Calculated properties

Pb5Sb [R32]
functional: GGA-PBEsol
V/N: 29 Å³/atom

SnSiS2F2 [Pmn21]
functional: rev-vdW-DF2
V/N: 20 Å³/atom

Ga5N4Sb [I-4m2]
functional: GFN1-xTB (tight binding)
remark: doubtful: it relaxed to a cell whose proportions differ from the given one's by over 8%
V/N: 15 Å³/atom

HfSnSi2O8 [Immm]
functional: GGA-PBEsol
V/N: 10 Å³/atom

AgLiCl2 [P4/mmm]
functional: PET-OMat-S (machine-learned potential)
V/N: 20 Å³/atom

rock-salt ZrN [Fm-3m]
functional: GGA-PBE
V/N: 12 Å³/atom
observed: volume 11.99 Å³/atom (diffraction)

η-AuSn4 [Ccce], +1.6% biaxial strain in the (010) plane
functional: PET-OMAD-S (machine-learned potential)
V/N: 25 Å³/atom
observed: unstrained AuSn4 (Aea2): volume 24.84 Å³/atom (diffraction)

BiSbTe3 [R3m], at 2 GPa
functional: GGA-PBEsol
V/N: 30 Å³/atom

cubic BaTiO3 [Pm-3m], -0.8% uniaxial strain along [110]
functional: r²SCAN
V/N: 13 Å³/atom
observed: unstrained BaTiO3 (Pm-3m): volume 12.86 Å³/atom (diffraction)

Sc4O4TeSe [Cmmm]
functional: r²SCAN
V/N: 16 Å³/atom

Na4Rh2HgSi [R3m]
functional: LDA
V/N: 17 Å³/atom

NbMo2CN2 [P-6m2], +1% biaxial strain in the (11-20) plane
functional: PET-OMat-S (machine-learned potential)
V/N: 11 Å³/atom

As4SeO [Pc], at 1 GPa
functional: rev-vdW-DF2
V/N: 20 Å³/atom

fcc Sb [Fm-3m]
functional: GGA-PBEsol
V/N: 26 Å³/atom
observed: volume 24.49 Å³/atom (diffraction)

VTiHf2O8 [P2/m]
functional: GGA-PBE
V/N: 12 Å³/atom

cinnabar-type mercury(II) selenide
functional: r²SCAN+D4
V/N: 27 Å³/atom
observed: HgSe (F-43m): volume 28.07 Å³/atom (diffraction)

Hf2PbCaO6 [P4/mmm]
functional: SevenNet-0 (machine-learned potential)
V/N: 14 Å³/atom

TiZrSiGe [Pm]
functional: LDA
V/N: 16 Å³/atom

GaSc2N3 [I4/mmm]
functional: GGA-PBEsol
V/N: 11 Å³/atom

SnPb2S2Te [Immm], -1.5% biaxial strain in the (001) plane
functional: GGA-PBEsol
V/N: 27 Å³/atom

Ga3SbN4 [Cm]
functional: MACE-MPA-0 (machine-learned potential)
V/N: 13 Å³/atom

Sc2Ag2Sn [P4/mbm]
functional: r²SCAN
V/N: 21 Å³/atom

ScNi [Pm-3m], -1.5% biaxial strain in the (001) plane
functional: r²SCAN
V/N: 15 Å³/atom
observed: unstrained ScNi (Pm-3m): volume 15.94 Å³/atom (diffraction)

Mn2LiO3 [C2/c]
functional: r²SCAN+rVV10
remark: not the ground state
V/N: 10 Å³/atom